DFT results

| crystal | space group | case | method | remark | result | lab value |
|---|---|---|---|---|---|---|
| SrIn2O4 (strontium indium oxide) | Pnma | - | BEEF-vdW | - | lattice constant a 10.004 Å; lattice constant b 3.331 Å; lattice constant c 11.692 Å | a = 9.809, b = 3.265, c = 11.449 Å (diffraction, on the paper's own axes) |
| BaEr2ZnO5 | Pnma | - | revPBE+D3 | of the electrons alone, at long wavelengths | refractive index 2.12; birefringence 0.0236 | - |
| cubic rubidium hexaiodotellurate(IV) | - | - | AM05 | - | formation energy -0.75 eV/atom | - |
| CsSCN (caesium thiocyanate) | Pnma | - | rVV10 | - | lattice constant a 7.936 Å; lattice constant b 6.193 Å; lattice constant c 8.286 Å | a = 7.978, b = 6.332, c = 8.332 Å (diffraction, on the paper's own axes) |
| cotunnite-type CaH2 | Pnma | - | BLYP | - | theoretical least direct gap 3.92 eV | - |
| cassiterite (stannic oxide) | - | r2SCAN-optimized structure | DFT-HSE06 | on the structure from r²SCAN, of the electrons alone, at long wavelengths | refractive index 1.98; birefringence 0.0937 | refractive index 2.09 (at 589 nm), size of the birefringence 0.097 (cassiterite (rutile), at 589 nm) |
| Ce3Pd3Bi4 | I-43d | - | optB88-vdW | - | volume 25.4 Å³/atom | - |
| La3Si2 | P4/mbm | - | PET-OMat (a learned potential that was trained on PBE), at its own relaxed structure and not DFT's | - | formation energy -0.63 eV/atom | - |
| Bi2O2Se (bismuth oxyselenide) | I4/mmm | - | r²SCAN+rVV10 | - | theoretical band gap 0.86 eV | - |
| AgAsSe2 | R-3m | - | optB88-vdW | - | volume 21.9 Å³/atom | volume 22.54 Å³/atom (diffraction) |
| GdFeO3 | Pnma | - | rev-vdW-DF2 | - | formation energy -2.57 eV/atom | formation enthalpy -1370 kJ/mol, or -2.83 eV/atom (compiled experimental thermochemistry) |
| α-iron sesquioxide | - | - | PBE0 | - | bulk modulus 221 GPa | bulk modulus 228 GPa (hematite, diamond-anvil XRD) |
| Ba4Ag3Ge20 | Pm-3n | - | r²SCAN+D4 | - | formation energy -0.30 eV/atom | - |
| GaP (gallium(III) phosphide) | - | - | r²SCANh | - | Debye temperature 459 K | Debye temperature 460 K (zincblende, 300 K) |
| SrSn2Se4 | Fdd2 | - | DFT-HSE06 | it relaxed far from the starting structure | formation energy -0.92 eV/atom | - |
| orthorhombic samarium orthochromite | - | - | HSEsol | 4f moments left out | spin moment of Cr 2.37 μB | - |
| mohite (dicopper tin trisulfide) | - | - | r²SCAN, corrected for spin-orbit coupling | - | formation energy -0.42 eV/atom | formation enthalpy -264 kJ/mol (from its formation enthalpy from sulphides) |
| EuB6 (europium hexaboride) | Pm-3m | - | DFT-r2SCAN | - | magnetic moment 0.98 μB/atom | saturation moment per atom 1 μB (cubic hexaboride) |
| K2Mn(SO4)2·2H2O | P-1 | on the r2SCAN+U structure | r²SCAN0 | - | theoretical band gap 7.11 eV | - |
| MnSO4 | Cmcm | - | SCAN | - | lattice constant a 5.265 Å; lattice constant b 8.027 Å; lattice constant c 6.778 Å | a = 5.267, b = 8.046, c = 6.848 Å (diffraction, on the paper's own axes) |
| Mo2S3 (dimolybdenum trisulfide) | P2_1/m | - | vdW-DF2 | - | magnetic moment 0.00 μB/atom | - |
| Na2In2GeS6 | Cc | - | SCAN | - | lattice constant a 12.133 Å; lattice constant b 7.866 Å; lattice constant c 12.367 Å; cell angle β 108.86 degrees | a = 12.165, b = 7.821, c = 12.236 Å (single crystal, 293 K, single-crystal X-ray diffraction, on the paper's own axes) |
| 1T-SnSe2 | P-3m1 | - | BEEF-vdW | - | lattice constant a 3.902 Å; lattice constant c 6.760 Å | a = 3.807, c = 6.128 Å (diffraction) |
| siderite (FeCO3) | R-3c | - | PBE+D3 | D3 may have made this false; of the electrons alone, at long wavelengths | refractive index 2.94; birefringence 0.0387 | refractive index 1.789 (calcite type, geometric mean of ordinary (twice) and extraordinary indices), size of the birefringence 0.242 (siderite, at 589 nm) |
| spinel zinc thiochromite | - | - | r²SCAN+rVV10 | - | isotropic shear modulus 46.9 GPa; isotropic Young's modulus 122 GPa; isotropic Poisson's ratio 0.297; elastic constant C11 147 GPa; elastic constant C12 75.8 GPa; elastic constant C13 75.8 GPa | - |
| rock-salt tin monotelluride | - | - | DFT-PBE | - | isotropic shear modulus 28.0 GPa; isotropic Young's modulus 68.2 GPa; isotropic Poisson's ratio 0.220; elastic constant C11 115 GPa; elastic constant C12 3.2 GPa; elastic constant C13 3.2 GPa | shear modulus 19.7 GPa (ultrasonic pulse echo), Young's modulus 51.2 GPa (ultrasonic pulse echo), Poisson's ratio 0.267 (isotropic average of measured elastic constants), C11 112.5 GPa (298 K), C12 7.5 GPa (298 K) |
| tetragonal barium molybdate(VI) | - | - | PBE0 | - | electronic permittivity 3.21 | - |
| Rb2CO3 (dirubidium carbonate) | P2_1/c | - | rev-vdW-DF2 | - | lattice constant a 5.887 Å; lattice constant b 10.153 Å; lattice constant c 7.189 Å; cell angle β 98.95 degrees | - |
| Fe2B2O5 | P-1 | - | DFT-PBE | - | lattice constant a 3.142 Å; lattice constant b 6.536 Å; lattice constant c 8.945 Å; cell angle α 103.09 degrees; cell angle β 88.60 degrees; cell angle γ 94.14 degrees | a = 3.239, b = 6.168, c = 9.387 Å (single crystal, single-crystal X-ray diffraction, on the paper's own axes) |
| La3CuGeSe7 | P6_3 | - | revTPSS | - | formation energy -1.49 eV/atom | - |
| AuSe | C2/m | - | SCAN | - | theoretical band gap 0.30 eV | band gap 0.6 eV (α, bulk) |
| Ag8SiS6 | Pna21 | - | DFT (LDA) | it relaxed far from the starting structure | lattice constant a 14.620 Å; lattice constant b 7.229 Å; lattice constant c 10.299 Å | a = 15.058, b = 7.436, c = 10.541 Å (298 K, powder XRD, on the paper's own axes) |